According to vdW-DF-cx, NiPd$_4$In (space group Cmmm, No. 65) has a magnetic moment of 0.12 μB/atom. According to rVV10, MoMnOsZn (space group F-43m) has a magnetic moment of 0.21 μB/atom. At the r²SCAN level, Ni$_5$PtAl$_2$ (space group I4/mmm, No. 139) shows a magnetic moment of 0.23 μB/atom. According to GAM, KOsBr$_6$ (space group R$\bar{3}$m, No. 166) (at 1 GPa) has a magnetic moment of 0.38 μB/atom. According to DFT-LDA, BaMoH$_6$ (space group R$\bar{3}$m, No. 166) has a magnetic moment of 0.25 μB/atom. According to WC, ordered VTa$_{0.5}$Nb$_{0.5}$O$_4$ (space group Pnc2, No. 30) (at 12 GPa) has a magnetic moment of 0.33 μB/atom. At the DFT-LDA level, Hf3CrN4 (space group R-3m) shows a magnetic moment of 0.22 μB/atom. According to r²SCAN, CaMg$_2$NiSe$_4$ (space group Fmmm, No. 69) has a magnetic moment of 0.00 μB/atom. At the LDA (VWN) level, HoMn$_2$ (space group Fd$\bar{3}$m, No. 227) (remark: doubtful) shows a magnetic moment of 1.04 μB/atom. Experiment gives HoMn2 (C15, Fd-3m) a saturation moment per atom of 2.13 μB (4.2 K, extrapolated to infinite field, magnetization). At the r2SCAN+rVV10 level, Ag4Fe2Sn2Se7S (space group Pm) (at 2 GPa) shows a magnetic moment of 0.00 μB/atom. According to GGA-PBEsol, FePSe (space group Immm, No. 71) (lattice fixed to that of TiPSe) has a magnetic moment of 0.43 μB/atom. According to OFR2, SnB2VO6 (space group R-3) (-2.4% uniaxial strain along [0001]) has a magnetic moment of 0.10 μB/atom. According to HSE12s, GdSbO4 (space group P2/c) has a magnetic moment of 1.17 μB/atom. According to rev-vdW-DF2, LuFeNO (space group P4/mmm, No. 123) (90° magnetic spiral) has a magnetic moment of 0.00 μB/atom. According to HSE, NdCN2F (space group Cmcm) has a magnetic moment of 0.60 μB/atom. At the HSE level, RbCrS2 (space group C2/c) (remark: doubtful: it relaxed to a cell whose proportions differ from the given one's by over 8%) shows a magnetic moment of 0.00 μB/atom. According to AM05, WCr$_2$PtC (space group P4/mmm, No. 123) (-0.5% (001) biaxial strain) has a magnetic moment of 0.00 μB/atom. According to BEEF-vdW, MnCu$_2$ (space group Pnma, No. 62) (lattice fixed to that of MnPt$_2$) has a magnetic moment of 0.00 μB/atom. At the SOGGA level, VAu$_3$ (space group Pm$\bar{3}$m, No. 221) shows a magnetic moment of 0.85 μB/atom. According to GGA-PBEsol, Ti5Co3 (space group P4/mmm) (at 3 GPa) has a magnetic moment of 0.05 μB/atom. At the DFT-LDA level, RuRh$_4$Ni$_5$ (space group P3m1, No. 156) (+2.25% (0001) biaxial strain) (remark: doubtful) shows a magnetic moment of 0.32 μB/atom. At the GGA-PBEsol level, CrSb$_2$ (chromium diantimonide) (space group Pnn2, No. 34) (-1% uniaxial deformation along [100]) shows a magnetic moment of 0.00 μB/atom. Experimentally, unstrained CrSb2 (I4/mcm) has a saturation moment per atom of 0.4 μB (saturation moment). At the GGA-PBEsol level, La$_2$Fe$_{17}$ (space group R$\bar{3}$m, No. 166) (+2% (0001) biaxial strain) shows a magnetic moment of 1.72 μB/atom. According to r²SCAN, TiNbO$_4$ (space group I$\bar{4}$m2, No. 119) (shear strain of +2.25% between the [100] and [001] directions) has a magnetic moment of 0.13 μB/atom. According to r²SCAN, TaCo$_5$ (space group P$\bar{6}$2m, No. 189) has a magnetic moment of 1.02 μB/atom. At the HISS level, Cu$_2$Co$_3$PtAl$_2$ (space group Pmmm, No. 47) (lattice fixed to that of Ir$_2$Co$_3$PtAl$_2$) shows a magnetic moment of 0.71 μB/atom. At the r2SCAN+rVV10 level, Cs2MnCl4 (space group I4/mmm) (remark: not the ground state) shows a magnetic moment of 0.71 μB/atom. According to HSE, Zr$_3$FeSe$_6$ (space group R$\bar{3}$, No. 148) has a magnetic moment of 0.38 μB/atom. According to PBEsol+SOC, SrMnSO$_6$ (space group P312, No. 149) has a magnetic moment of 0.33 μB/atom. According to HISS, ordered Hf$_{0.5}$Ti$_{0.5}$IrCoGa (space group P$\bar{4}$m2, No. 115) (lattice fixed to that of HfMnIr$_2$Co$_2$Ga$_2$) has a magnetic moment of 0.25 μB/atom. According to r²SCAN, UOS (uranium oxysulphide) (space group P4/nmm, No. 129) has a magnetic moment of 0.67 μB/atom. According to HLE16, Mn$_2$GeBr$_6$ (space group P$\bar{3}$1m, No. 162) (ordered P$\bar{3}$1m structure with 33% unlike-atom pairs) has a magnetic moment of 1.11 μB/atom.